| Formula | Space group | System | Theory | Remark | Result | lab value |
|---|---|---|---|---|---|---|
| In2GeS | Pmn2_1 | P = 6 GPa | r²SCAN-L | - | average volume per atom 21 Å³/atom | - |
| PbPt6Ta | Amm2 | (100) plane strained biaxially by -0.5% | EAM (force field) | doubtful: it relaxed to a cell whose proportions differ from the given one's by over 8% | average volume per atom 18 Å³/atom | - |
| PbSbSe2I | C2/m | P = 4.5 GPa | DFT-HSE06 | - | theoretical Eg (direct) 1.492 eV | - |
| Mn7Ag2Ru3 | P3m1 | - | DFT-r2SCAN | doubtful | density of electronic states g(E) within roughly 0.4 eV on either side of the Fermi level 0.729 states/eV per atom; near-EF spin polarization -6.96 %; largest single-site spin moment (m_max) 3.496 Bohr magnetons | - |
| Ag5Sc | C2/m | (010) plane strained biaxially by +1% | HSEsol | - | density of electronic states g(E) within roughly 0.2 eV on either side of the Fermi level 0.379 states/eV per atom; E(ε) − E(0) 0.542 meV atom⁻¹; mean in-plane normal stress in the tension-positive convention 0.530 GPa | - |
| SnHf3 | Pm-3n | - | WC | - | formation enthalpy -0.3 eV atom⁻¹ | - |
| AgCuCdSiSe4 | I-4 | - | DFT-r2SCAN | - | lowest q = 0 optical phonon frequency ν_opt (minus sign if imaginary) 35.36 cm^-1 | - |
| BeCP2 | I-42d | - | DFT-r2SCAN | - | elastic stiffness constant C33 168.4 GPa; elastic stiffness constant C44 17.73 GPa; Poisson's ratio (Voigt–Reuss–Hill average) 0.307; polycrystalline longitudinal elastic wave velocity vl 6.299 km s⁻¹; transverse acoustic velocity vT in polycrystalline form 3.322 km s⁻¹; θD from the mean sound velocity 412.4 K | - |
| AuVF6 | R-3 | +1% uniaxial strain along [0001] | PBEsol+U | - | average volume per atom 13 Å³/atom | - |
| CoBa3 | Cmmm | - | DFT-HSE06 | - | density of electronic states g(E) within roughly 0.2 eV on either side of the Fermi level 0.556 states/eV per atom; ⟨vF⟩ 3.971 10⁵ m/s | - |
| YSeS | Cm | - | DFT-PBEsol | - | average volume per atom 24 Å³/atom | - |
| Ta2VSiC4 | R3m | using the ZrTa2SiC4 cell parameters | DFT-r2SCAN | - | mean nearest-neighbour distance 2.158 angstrom; mean distance d_avg of the 6 nearest atoms from the V site 2.240 angstrom | - |
| MgMnTeO6 | P312 | at 6 GPa | PBEsol+DMFT | not the ground state | largest paramagnetic-state d-shell local moment at long times 2.930 Bohr magnetons; largest equal-time local magnetic moment of any d shell 3.133 Bohr magnetons | - |
| ZrAu2Al | P63/mmc | -1.6% biaxial strain in the (0001) plane | DFT (LDA) | - | density of electronic states g(E) within roughly 0.2 eV on either side of the Fermi level 0.542 states/eV per atom; E(ε) − E(0) 8.121 meV atom⁻¹; mean in-plane normal stress in the tension-positive convention -4.589 GPa | - |
| antifluorite dimagnesium germanide | - | - | DFT-r2SCAN | - | average volume per atom 21 Å³/atom | - |
| AlCo3Mn2 | Cmmm | uniaxial strain ε = -0.5% along [001] | DFT-PBEsol | - | longest Al bond length in the first coordination shell 2.828 angstrom; ⟨ε⊥⟩ 0.183 % | - |
| HfTi3Si2C6 | P3m1 | +2.4% uniaxial strain along [11-20] | MACE-MPA-0 (machine-learned potential) | - | E(ε) − E(0) 3.054 meV atom⁻¹; stress along the uniaxial loading direction (positive for tension) 3.230 GPa | - |
| Fe2Ca3O5F2 | I4/mmm | - | DFT-HSE06 | - | largest single-site spin moment (m_max) 4.244 Bohr magnetons | - |
| L12 Pt3Cr | Pm-3m | - | BEEF-vdW | - | net magnetization 0.7 μB per atom | saturation moment per atom 0.545 μB (Cu3Au type, 0 K, ordered state) |
| InAuNi2 | P4/mmm | (100) plane strained biaxially by +1.5% | MACE-MPA-0 (machine-learned potential) | - | E(ε) − E(0) 3.627 meV atom⁻¹; mean in-plane normal stress in the tension-positive convention 2.538 GPa | - |
| GaIrCa2O6 | C2/m | - | GAM | - | net magnetization 0.2 μB per atom | - |
| wurtzite AlN | P63mc | +3% shear strain between [1-100] and [11-20] | DFT-r2SCAN | - | E(ε) − E(0) 3.948 meV atom⁻¹; stress in shear 4.051 GPa | - |
| Li2YScS4 | P2/m | - | SevenNet-0 (machine-learned potential) | - | lowest q = 0 optical phonon frequency ν_opt (minus sign if imaginary) 84.33 cm^-1 | - |
| Pd2FeCo | Imm2 | - | DFT-PBEsol | - | net magnetization 1.3 μB per atom | - |
| Fe3PdPt2 | P3m1 | - | r²SCAN+rVV10 | - | density of electronic states g(E) within roughly 0.2 eV on either side of the Fermi level 0.755 states/eV per atom; near-EF spin polarization -57.11 %; largest single-site spin moment (m_max) 3.257 Bohr magnetons | - |
| UBa2P2O10 | C2/m | - | DFT-r2SCAN | - | a 12.63 angstrom; lattice parameter b 5.457 angstrom; c-axis lattice parameter 7.006 angstrom; ρ_calc 5.187 g/cc; mean nearest-neighbour distance 1.738 angstrom; conventional-cell β 103.1 degrees | a = 12.602, b = 5.388, c = 6.953 Å (293 K, X-ray diffraction, on the paper's own axes) |
| CrVO2 | R-3m | using the VMoO2 cell parameters | SOGGA | - | density of electronic states g(E) within roughly 0.2 eV on either side of the Fermi level 0.711 states/eV per atom; ⟨vF⟩ 2.786 10⁵ m/s; near-EF spin polarization 17.11 %; largest single-site spin moment (m_max) 2.544 Bohr magnetons | - |
| Bi2Hf | Pnma | - | DFT-r2SCAN | - | density of electronic states g(E) within roughly 0.4 eV on either side of the Fermi level 0.282 states/eV per atom | - |
| As4N6O | Pnnm | - | DFT-PBEsol | - | compression modulus 92 GPa | - |
| Ru7Ti2 | Fmmm | - | DFT-r2SCAN | - | average volume per atom 15 Å³/atom | - |
| La4MoSbSe2 | P2/m | - | DFT-r2SCAN | - | net magnetization 0.1 μB per atom | - |
| Sn2CoFe4 | R-3m | - | PBEsol+DMFT | - | largest paramagnetic-state d-shell local moment at long times 2.257 Bohr magnetons; largest equal-time local magnetic moment of any d shell 2.557 Bohr magnetons | - |